[r2SCAN] tetragonal RuRhPd [P4/nmm]: cell volume per atom = 14.0 Å3/atom
[r²SCAN+U] Mg2CrSbO6 [P21/m]: cell volume per atom = 10.2 Å3/atom
[r²SCAN+rVV10] monoclinic Pd5TeSe12 [C2/m]: cell volume per atom = 21.7 Å3/atom
[r2SCAN] triclinic CsAgTeF6 [P1]: cell volume per atom = 19.6 Å3/atom
[r²SCAN+U] hexagonal KUO2(CO3) [P6_3/mmc]: cell volume per atom = 14.5 Å3/atom
[r2SCAN] tetragonal MgRu2Ga2 [P4/mbm]: cell volume per atom = 14.7 Å3/atom
[r2SCAN] La2Au4Ga3Sn [P-4m2]: cell volume per atom = 21.7 Å3/atom
[r²SCAN+U+rVV10] monoclinic Sn2VF6 [C2/m]: cell volume per atom = 14.6 Å3/atom
[r2SCAN] orthorhombic Li2SbBS4 [Pmn2_1]: cell volume per atom = 19.0 Å3/atom
[r²SCAN+rVV10] orthorhombic Sr3Bi5 [Fdd2]: cell volume per atom = 35.5 Å3/atom
[r2SCAN] tetragonal Co8Ni [I4/mmm]: cell volume per atom = 10.8 Å3/atom
[r2SCAN] monoclinic La3Pt4Zn2 [C2/m]: cell volume per atom = 22.1 Å3/atom
[r2SCAN] Bi2CdRhO6 [R3]: cell volume per atom = 13.7 Å3/atom
[r2SCAN] orthorhombic Ag6AuZn5 [Immm]: cell volume per atom = 15.8 Å3/atom
[r²SCAN+rVV10] triclinic C14H8N2O9Ru3 [P-1]: cell volume per atom = 12.5 Å3/atom
[r2SCAN] orthorhombic Bi2CuMnS5 [Cmc2_1]: cell volume per atom = 22.1 Å3/atom
[r2SCAN] V12AuAl3 [Pmmm]: cell volume per atom = 14.1 Å3/atom
[r2SCAN] monoclinic BaGaB4O8(OH)·H2O [C2/c]: cell volume per atom = 10.8 Å3/atom; vs lab value: BaGaB4H3O10 (P-1): volume = 10.79 Å³/atom (296 K, diffraction)
[r2SCAN] cubic K2HfWO6 [Fm-3m]: cell volume per atom = 12.9 Å3/atom
[r2SCAN] orthorhombic MnRh3In2 [Cmmm]: cell volume per atom = 15.7 Å3/atom
[r2SCAN] monoclinic lithium orthoniobate [C2/m]: cell volume per atom = 9.3 Å3/atom; vs lab value: volume = 9.39 Å³/atom (20 K, diffraction)
[r²SCAN+rVV10] monoclinic CsGaH [C2/m]: cell volume per atom = 27.1 Å3/atom
[r²SCAN+rVV10] monoclinic Ca2YPaSb4 [P2/m]: cell volume per atom = 30.9 Å3/atom
[r2SCAN] rhombohedral AgTi3S6 [R-3]: cell volume per atom = 19.6 Å3/atom